Computed values

La$_5$Tl$_3$Br (P6$_3$/mcm, No. 193) by DFT-PBE → E$_{form}$ -0.6 eV per atom
KMn(CO$_3$)F (P$\bar{6}$c2, No. 188) by DFT-r2SCAN → E$_{form}$ -2.1 eV per atom
CsNaV$_2$O$_6$ (P$\bar{1}$, No. 2) by DFT-r2SCAN → mass density 3.37 g cm⁻³, atomization energy per atom 5.32 eV per atom
K$_2$ZrSiO$_5$ (P6$_3$/mmc, No. 194) by DFT-r2SCAN → mass density 3.48 g cm⁻³, signed distance to the hull of all other phases (positive above) 18 meV/atom, atomization energy per atom 5.90 eV per atom
Sr$_2$LaFe$_3$O$_9$ (P$\bar{3}$c1, No. 165) by r2SCAN+U → E$_{form}$ -2.4 eV per atom
Y$_4$Zr$_3$O$_{12}$ (P1, No. 1) by DFT-r2SCAN → atomic volume 13 Å³/atom
Na$_2$CdSe$_2$ (Ibam, No. 72) by r2SCAN+rVV10 → atomic volume 26 Å³/atom
Na$_2$TiTeO$_6$ (R$\bar{3}$, No. 148) by DFT-r2SCAN → mass density 4.26 g cm⁻³, signed distance to the hull of all other phases (positive above) -39 meV/atom, atomization energy per atom 4.74 eV per atom
LiRhS2 (P-3m1) by DFT-r2SCAN → E$_{form}$ -1.0 eV per atom
KB$_2$PH$_8$ (Imm2, No. 44) by DFT-PBE → atomic volume 13 Å³/atom
KMo$_2$F$_7$ (C2, No. 5) by DFT-r2SCAN → largest altermagnetic band splitting 0.04 eV, average altermagnetic (AM) splitting of opposite-spin bands 0.010 eV, E(lowest non-altermagnetic order) − E(lowest altermagnetic order) 0.0 meV per magnetic atom
CuMnSI (P4/nmm, No. 129) by DFT-PBE → E$_{form}$ -0.4 eV per atom
Co$_3$Ga$_2$Sn (Cmmm, No. 65) by DFT-r2SCAN → calculated band gap E$_g$ 0.0 eV
Cu$_2$MnSiSe$_4$ (Pc, No. 7) by r2SCAN+rVV10 → calculated min. direct gap 1.40 eV
NaBeAlF$_6$ (P$\bar{3}$1c, No. 163) by DFT-r2SCAN → mass density 3.04 g cm⁻³, atomization energy per atom 5.02 eV per atom
Y5ScO9 (Cm) by DFT-r2SCAN → net magnetization 0.0 Bohr magnetons per atom
LuTaTc$_2$ (Fm$\bar{3}$m, No. 225) by DFT-r2SCAN → net magnetization 0.0 Bohr magnetons per atom
Ni$_2$B$_6$O$_{11}$ (P3$_1$21, No. 152) by r2SCAN+U (remark: the magnetic order is undecided) → highest magnetic moment on any atom 1.71 μ_B, μ_0M_s 0.32 T
Rb$_3$Li$_2$I$_5$ (Imm2, No. 44) by DFT-HSE06 → calculated min. direct gap 4.64 eV
phosphonium bromide (P4/nmm, No. 129) by r2SCAN+D4 → mass density 2.48 g cm⁻³, signed distance to the hull of all other phases (positive above) -120 meV/atom [expt.: density 2.292 g/cm³ (288 K, buoyancy)]
calcium tungstate (I4$_1$/a, No. 88) by r2SCAN+U → net magnetization 0.0 Bohr magnetons per atom
potassium silicide (I$\bar{4}$3m, No. 217) by DFT-r2SCAN → E$_{form}$ 0.0 eV per atom
perovskite potassium copper fluoride (I4/mcm, No. 140) by DFT-PBEsol → frontier d bandwidth W$_d$ 2.57 eV, largest hopping integral in the frontier d bands 0.383 eV, electronic dimensionality from the connectivity of the dominant hopping integrals 3, energy spread of the frontier d-orbital levels 1.11 eV
K$_3$Mn$_2$P$_2$F (R$\bar{3}$m, No. 166) by DFT-r2SCAN → E$_{form}$ -1.1 eV per atom
tungsten(VI) oxide (Pm$\bar{3}$m, No. 221) by DFT-PBE → mass density 6.87 g cm⁻³, atomization energy per atom 6.57 eV per atom [expt.: WO3 (P21/c): density 7.16 g/cm³ (crystalline, approximate), cohesive energy 2439.8 kJ/mol (atomisation enthalpy at 298 K)]
lithium holmium fluoride (P4/nbm, No. 125) by r2SCAN+rVV10 → atomic volume 11 Å³/atom
cubic perovskite rubidium germanium bromide by HSE06+D3 → atomic volume 32 Å³/atom [expt.: RbGeBr3 (Pna21): volume 34.80 Å³/atom (diffraction)]
Sr$_2$MnRuO$_6$ (I4/mmm, No. 139) by DFT-r2SCAN → mass density 5.94 g cm⁻³, signed distance to the hull of all other phases (positive above) 25 meV/atom, atomization energy per atom 5.33 eV per atom, DOS at E$_F$ 0.07 per eV per atom
Au$_2$MnGa (P4/mmm, No. 123) by DFT-r2SCAN → net magnetization 0.0 Bohr magnetons per atom
IrAu₃I₆ (P312, no. 149) by DFT-HSE06 → calculated min. direct gap 2.54 eV
BaCuH$_3$ (P6$_3$mc, No. 186) by DFT-r2SCAN → net magnetization 0.0 Bohr magnetons per atom
antifluorite potassium selenide (Fm$\bar{3}$m, No. 225) by DFT-PBE → net magnetization 0.0 Bohr magnetons per atom